| Formula | Space group | System | expt. | Method | Remark | Volume [Å³ per atom] |
|---|---|---|---|---|---|---|
| CdMgCaSb$_2$ | Cm | - | - | PET-OMAD-S (machine-learned potential) | - | 27.7 |
| GaTeH | P1 | - | - | rVV10 | - | 25.7 |
| TaCrSiC3 | P3m1 | - | - | HISS | - | 12.0 |
| NiZr$_3$N | Cmcm | - | - | DFT (PBEsol) | - | 15.7 |
| L12 Rh$_3$Nb | - | (111) in-plane biaxial strain of -1% | unstrained Rh3Nb (Pm-3m): volume = 14.34 Å³/atom (diffraction) | HISS | - | 13.9 |
| Sn$_3$Pt$_3$La$_2$Ba | R32 | - | - | DFT (r2SCAN) | - | 26.5 |
| GaCu$_2$Ag | P4/mmm | - | - | SCAN | - | 13.6 |
| ordered LaMo$_{0.5}$W$_{0.5}$N$_3$ | Pm | - | - | DFT (PBEsol) | - | 12.7 |
| Cu$_2$LiY$_3$ | P4/mmm | - | - | optB88-vdW | - | 22.1 |
| Al$_2$AgAu$_2$La | P-3m1 | - | - | DFT (r2SCAN) | - | 20.5 |
| Sc$_2$Si$_4$O$_{11}$ | P-1 | - | - | r2SCAN+D3(BJ) | - | 14.3 |
| La4Ga2Si3Ge3 | C2 | - | - | DFT (PBEsol) | - | 22.1 |
| InPt$_2$Zr | Fm-3m | - | - | SevenNet-0 (machine-learned potential) | - | 18.5 |
| CuCrO2 | Cmcm | at 4.5 GPa | CuCrO2 (R-3m) at ambient pressure: volume = 10.91 Å³/atom (diffraction) | MACE-MPA-0+D3(BJ) (machine-learned potential) | doubtful: it relaxed to a cell whose proportions differ from the given one's by over 8% | 10.9 |
| A15 IrV$_3$ | - | (111) in-plane biaxial strain of +2.4% | unstrained IrV3 (Pm-3n): volume = 13.70 Å³/atom (diffraction) | r2SCAN+D3(BJ) | - | 13.6 |
| LiYTe2 | R-3m | - | - | WC | - | 27.6 |
| Cu$_2$LuLaO$_2$Se$_2$ | P4mm | -0.8% [100] uniaxial strain | - | DFT (r2SCAN) | - | 16.9 |
| PbSi$_2$Ge$_3$ | P3m1 | - | - | hybrid DFT (HSE06) | - | 24.3 |
| delafossite CuInO2 | R-3m | +0.75% uniaxial strain along [11-20] | unstrained CuInO2 (R-3m): volume = 13.60 Å³/atom (diffraction) | hybrid DFT (HSE06) | - | 13.8 |
| Ga$_2$Al$_2$SrS$_7$ | P-1 | - | - | hybrid DFT (HSE06) | - | 24.6 |
| Cu2SnTe3 | Imm2 | - | - | DFT (r2SCAN) | - | 28.7 |
| SrGeF$_6$ | Fm-3m | (111) in-plane biaxial strain of +2.4% | - | rev-vdW-DF2 | - | 19.2 |
| Al$_6$GaBN$_8$ | F-43m | P = 3 GPa | - | DFT (PBEsol) | - | 9.9 |
| N2S3O | Cc | at 4 GPa | - | MACE-MPA-0+D3(BJ) (machine-learned potential) | doubtful: it relaxed to a cell whose proportions differ from the given one's by over 8% | 15.6 |
| hexagonal close-packed Ba | - | hcp (A3) input geometry | Ba (Im-3m): volume = 63.44 Å³/atom (300 K, diffraction) | DFT (LDA) | - | 53.5 |
| ordered AuBS$_{0.5}$TeSe$_{0.5}$ | C2 | - | - | PET-MAD-S 1.6 (machine-learned potential) | - | 20.6 |
| ordered K$_{0.5}$Rb$_{0.5}$MgBi | P4mm | - | - | DFT (r2SCAN) | - | 34.8 |
| GaNbY | P4/nmm | - | - | DFT (PBEsol) | - | 21.1 |
| SnCaBeSiP$_4$ | I-4 | - | - | PET-MAD-S 1.6 (machine-learned potential) | - | 22.3 |
| Mg$_2$SiO$_4$ | P-3m1 | +1.2% [1-100] uniaxial strain | unstrained Mg2SiO4 (Pnma): volume = 10.34 Å³/atom (296 K, diffraction) | rigid-ion Morse (force field) | - | 10.8 |
| Si$_3$CGe$_2$ | I-4m2 | -3.6% [110] uniaxial strain | - | DFT (r2SCAN) | - | 16.8 |
| TaNb5S6 | P-31m | - | - | PET-OMat-S (machine-learned potential) | - | 15.6 |